First-principles data

| Compound | Symmetry | System | Theory | Result | measured |
|---|---|---|---|---|---|
| LiSbO₃ (lithium antimonate) | Pnna, orthorhombic | - | DFT-r2SCAN | effective mass of electrons 0.44 m_0 | - |
| LiBeP | P4/nmm, tetragonal | temperature: 600, doping: 20 | DFT-r2SCAN | PF(best axis)/PF(polycrystal) for hole doping 1.36 | - |
| Sr₂SnTe₃ | Immm, orthorhombic | - | DFT-r2SCAN | ΔE_f -1.41 eV/atom | - |
| Ta₃Mo₂Rh₃Si₄ | Pm, monoclinic | - | DFT (LDA) | 1/α at 30.4 nm (TDDFT) 9.5 nm; 1/α at 58.4 nm (TDDFT) 8.6 nm; TD-DFT reflectivity R at λ = 30.4 nm 1.74 %; TD-DFT reflectivity R at λ = 58.4 nm 29.6 % | - |
| Heusler Rh2MnSn | Fm-3m | - | DFT-PBEsol | minimum eigenvalue of the electron-phonon resistivity tensor ρ_e-ph at room temperature 14.16 uOhm cm; average transport spin polarization P (phonon scattering only) 50 %; magnitude of the mean phonon-limited current spin polarization 50 %; maximum current spin polarization in any direction (electron–phonon scattering only) 50 % | - |
| Mg4Nb2O9 | P-3c1 | - | DFT-r2SCAN | mass density 4.39 g/cm³; formation energy with respect to competing phases -16 meV atom⁻¹; cohesive energy per atom 6.02 eV/atom | - |
| CsCuSeO₃ | P2₁/m, monoclinic | - | DFT-r2SCAN | ΔE_f -1.12 eV/atom | - |
| B1 lead selenide | - | - | DFT-HSE06 | calculated bandgap 0.72 eV | band gap = 0.27 eV (powder, diffuse reflectance) |